As measured, unstrained CdAs2 (tetragonal, I4122) has a band gap of 1.0 eV. Calculations on tetragonal CdAs$_2$ (cadmium arsenide) (I4$_1$22, no. 98) (-2.4% uniaxial strain along [110]) with M06-HF yield a calculated band gap of 5.30 eV.
Measurements on Ga0.5In0.5Sb (alloy, F-43m) find a band gap of 0.43 eV. Calculations on CuAu-ordered GaInSb$_2$ (P$\bar{4}$m2, no. 115) with hybrid DFT (HSE06) yield a calculated band gap of 0.32 eV.
With hybrid DFT (HSE06), we obtain for trigonal TaWTi$_2$C$_4$ (tantalum tungsten titanium carbide) (P3m1, no. 156) a calculated band gap of 0.00 eV.
Calculations on rhombohedral Re$_4$S$_4$TeSe$_3$ (R3m, no. 160) with DFT (r2SCAN) (remark: doubtful: the gap is so narrow that the bands may be crossed or inverted) yield a calculated band gap of 0.13 eV.
With hybrid DFT (HSE06), we obtain for Cr5Cu (Cmmm) a calculated band gap of 0.00 eV.
Calculations on hexagonal Sc$_3$GaN (scandium gallium nitride) (P6$_3$/mmc, no. 194) with DFT (PBEsol) yield a calculated band gap of 0.00 eV.
With hybrid DFT (HSE06), we obtain for orthorhombic Ga$_5$P$_3$Se$_3$ (Pmm2, no. 25) a calculated band gap of 1.62 eV.
Calculations on rhombohedral intermetallic SrCaAuGa (R3m, no. 160) (on the lattice of SrCaRhGa) with hybrid DFT (HSE06) yield a calculated band gap of 0.00 eV.
When unstrained AgNCO (Cmcm) is measured, the optical gap is 4.0 eV (optical). Calculations on AgNCO (Cmcm) (+1.6% biaxial strain in the (010) plane, other dimensions held) with HSE06+D3 (remark: doubtful: it relaxed to a cell whose proportions differ from the given one's by over 8%) yield a calculated band gap of 3.56 eV.
With AK13, we obtain for Ba2AgAs (R3m) a calculated band gap of 1.70 eV.
Experimentally, SrTiO3 (cubic perovskite) has a band gap of 3.25 eV (indirect). With hybrid DFT (HSE06), we obtain for SrTiO3 (R-3) a calculated band gap of 5.41 eV.
With hybrid DFT (HSE06), we obtain for rhombohedral In$_2$Al$_3$P$_5$ (indium aluminum phosphide) (R3m, no. 160) (on the lattice of In2Al3As5) a calculated band gap of 1.91 eV.
With hybrid DFT (HSE06), we obtain for tetragonal intermetallic Hf$_2$Mo (I4/mmm, no. 139) a calculated band gap of 0.00 eV.
With HISS, we obtain for Ca2Co3Au (R-3m) (+2% biaxial strain in the (10-10) plane, other dimensions held) a calculated band gap of 0.00 eV.
Calculations on tetragonal intermetallic BaNiSn$_3$ (I4mm, no. 107) (on the lattice of SrNiSn3) with HISS+SOC yield a calculated band gap of 0.00 eV.
With DFT (r2SCAN), we obtain for Ba6SrCa2Zn3 (Cmm2) (+1.5% biaxial strain in the (001) plane) a calculated band gap of 0.00 eV.